DFT results

crystal & symmetry & system & theory & remark & result & lab value \\
\hline
Ba₆SSe₃Te₂ & C2/m & - & HSE & - & lattice parameter along the a axis 20.76 Å; length of lattice vector b 4.754 Å; c lattice constant 9.543 Å; volumetric mass density 4.885 g/cc; average nearest-neighbor distance 3.310 Å; β (conventional cell) 103.3 deg & - \\
IrNb₄Ti₅ & P4/mmm & - & LDA & doubtful: it includes the strain energy of another functional's geometry & E_f -0.2 eV atom⁻¹ & - \\
In₆S₇ & P2₁/m & (001) in-plane biaxial strain of +1.5% & HSE & - & theoretical minimum direct band gap 0.929 eV & unstrained In6S7 (P21/m): band gap = 0.64 eV (single crystal, electrical conductivity and Hall coefficient against temperature) \\
Eu4Sb2O & I4/mmm & +0.8% biaxial strain in the (001) plane & SevenNet-l3i5 (machine-learned potential) & - & strain energy per atom 0.960 meV per atom; average in-plane stress (σxx + σyy)/2 (tensile > 0) 0.659 GPa & - \\